Simulation summary

Ta2PtCoCu2Al2 (P-4m2) was studied in HSEsol, where its cell volume per atom equals 13.8 Å^3/atom.
Within DFT-r2SCAN, RuBC (Amm2) is found to have a cell volume per atom of 9.0 Å^3/atom.
SrO4Cl2 (Ccce, no. 68) was studied in r²SCAN+D3(BJ), where its cell volume per atom equals 15.5 Å^3/atom. When SrO4Cl2 (Ccce) is measured, the volume is 16.28 Å³/atom (293 K, diffraction).
Within HSE12, Ti2Pd3Au4 (C2/m) is found to have a cell volume per atom of 15.9 Å^3/atom.
Within DFT-PBEsol, La5RuSe4 (I4/m, no. 87) is found to have a cell volume per atom of 27.2 Å^3/atom.
KNaLi2Ti2Cr2Se8 (C2/m, no. 12) was studied in DFT-PBEsol, where its cell volume per atom equals 20.2 Å^3/atom.
Within DFT-PBEsol, Sb6S2Te7 (C2/m, no. 12) is found to have a cell volume per atom of 30.1 Å^3/atom.
Within DFT-r2SCAN, ZrTaO4 (P21/c, no. 14) is found to have a cell volume per atom of 12.3 Å^3/atom.
Within EAM (force field), Pt2Ag (P-3m1, no. 164) is found to have a cell volume per atom of 15.3 Å^3/atom.
Rh5Cu (C2/m, no. 12) was studied in DFT-r2SCAN, where its cell volume per atom equals 13.4 Å^3/atom.
Within DFT-PBEsol, La3AgAu (Cmcm, no. 63) is found to have a cell volume per atom of 27.1 Å^3/atom.
Within PET-MAD-S 1.6 (machine-learned potential), TiNb5 (Cmmm, no. 65) is found to have a cell volume per atom of 18.0 Å^3/atom.
rock-salt calcium oxide (Fm-3m, no. 225) was studied in rigid-ion Morse (force field), where its cell volume per atom equals 13.6 Å^3/atom. When it is measured, the volume is 13.91 Å³/atom (diffraction).
Ag3Cu (R-3m, no. 166) was studied in DFT-PBEsol, where its cell volume per atom equals 15.4 Å^3/atom.
Within DFT-r2SCAN, Ta5Pt (Cmmm, no. 65) is found to have a cell volume per atom of 17.4 Å^3/atom.
Na3Ba2SrAsSb2 (Amm2, no. 38) was studied in DFT-HSE06, where its cell volume per atom equals 32.7 Å^3/atom.
Ba2Pt3 (Cmce, no. 64) was studied in r²SCAN+D3(BJ), where its cell volume per atom equals 24.7 Å^3/atom.
AgBC4PN3 (R3m) was studied in PET-MAD-S 1.6 (machine-learned potential), where its cell volume per atom equals 20.3 Å^3/atom.
MoAl (P4/nmm) was studied in DFT-PBEsol, where its cell volume per atom equals 15.0 Å^3/atom.
Within N12, In8P3Sb5 (Cm, no. 8) is found to have a cell volume per atom of 30.8 Å^3/atom.
Within rVV10, Mo2W2ReS9Te (Cm, no. 8) is found to have a cell volume per atom of 19.5 Å^3/atom.
MgCdS2 (Pmc21, no. 26) was studied in PET-OMAD-S (machine-learned potential), where its cell volume per atom equals 23.6 Å^3/atom.
half-Heusler TiNiGe (F-43m) was studied in DFT-PBEsol, where its cell volume per atom equals 14.6 Å^3/atom.
Ba2SrZr2PbO9 (P-3m1) was studied in DFT-r2SCAN, where its cell volume per atom equals 15.0 Å^3/atom.